{"formula": "LaBiFe2O6", "sg": "R3", "case": "spins alternating (0001) planes", "xc": "r²SCAN", "maximum site-projected spin moment [μB]": 3.786, "relative energy vs. the run started from ferromagnetic order [meV per Fe atom]": -308.2}
{"formula": "cubic SrTiO3", "sg": "Pm-3m", "case": "-1.6% biaxial strain in the (001) plane", "xc": "PBE", "atomic volume [Å^3/atom]": 12.0, "observed": "unstrained SrTiO3 (Pm-3m): volume = 11.91 Å³/atom (diffraction)"}
{"formula": "WMoS4", "sg": "P-6m2", "case": "+2.4% biaxial strain in the (0001) plane", "xc": "r²SCAN", "electron effective mass m* [m_0]": 0.61}
{"formula": "Pb6PAs3", "sg": "R-3m, #166", "case": "biaxially strained by +1.5% in the (0001) plane", "xc": "rev-vdW-DF2", "atomic volume [Å^3/atom]": 34.8}
{"formula": "TaVS2", "sg": "R-3m", "xc": "PBEsol", "remark": "doubtful", "net magnetization [μB per atom]": 0.10}
{"formula": "InAl5P6", "sg": "Pmm2, #25", "xc": "PBE", "hole effective mass mh* harmonically averaged over directions [m_0]": 0.448}
{"formula": "MnPtAl4", "sg": "I422, #97", "case": "fixed MnCuAl4 cell", "xc": "PBE", "net magnetization [μB per atom]": 0.26}
{"formula": "L10 FePt", "case": "biaxially strained by +0.8% in the (001) plane", "xc": "PBE", "remark": "without LO-TO splitting", "highest optical phonon frequency at Γ [cm⁻¹]": 224}
{"formula": "MgSnN2", "sg": "Ima2", "xc": "MACE-MPA-0 (machine-learned potential)", "atomic volume [Å^3/atom]": 17.1}
{"formula": "Mg2Cd", "sg": "Cmcm, #63", "case": "under uniaxial strain of +2.4% in the [010] direction, other dimensions fixed", "xc": "PBE", "⟨dNN⟩ [Å]": 3.121, "minimum first-shell distance around Mg [Å]": 3.109, "maximum first-shell Mg–neighbour separation r_max [Å]": 3.257}
{"formula": "SnGeTeSe", "sg": "Cm", "xc": "HSE06", "calculated direct band gap [eV]": 0.365}
{"formula": "CsLaMoO5", "sg": "P4/nmm, #129", "case": "P = 9 GPa", "xc": "PBE", "remark": "doubtful", "hole effective mass mh* harmonically averaged over directions [m_0]": 2.671}